{"compound": "La2Sb", "space_group": "I4/mmm, no. 139", "method": "vdW-DF2", "density of electronic states g(E) within roughly 0.2 eV on either side of the Fermi level [states/eV per atom]": 1.464}
{"compound": "MnPbCa2O6", "space_group": "I4/m, no. 87", "method": "PBEsol", "enthalpy of formation [eV atom⁻¹]": -2.04}
{"compound": "w-BAs", "method": "PBEsol", "volume per atom [Å³/atom]": 13.6, "experiment": "BAs (F-43m): volume 13.63 Å³/atom (diffraction)"}
{"compound": "Ti2HfPb3O9", "space_group": "Cmmm, no. 65", "system": "at 6 gigapascals", "method": "r2SCAN", "volume per atom [Å³/atom]": 12.5}
{"compound": "ZnO", "space_group": "P63/mmc", "method": "LDA", "remark": "doubtful: it includes the strain energy of another functional's geometry", "E − EZB [meV atom⁻¹]": 288.9}
{"compound": "CoMgO2", "space_group": "P3m1, no. 156", "method": "PET-OMat-S (machine-learned potential)", "remark": "not the ground state", "stiffness matrix element C44 [GPa]": 37.04}
{"compound": "GaIn2N3", "space_group": "P3m1, no. 156", "method": "PBE+SOC", "remark": "doubtful: so small a gap may close between the k-points", "calculated VBM–CBM gap [eV]": 0.02}
{"compound": "cubic perovskite MgKF3", "system": "(001) biaxial strain, ε∥ = +3.6%, ε⊥ = 0", "method": "PBE", "total energy per atom referenced to zero strain [meV atom⁻¹]": 13.79, "average in-plane stress (tensile positive) [GPa]": 4.759}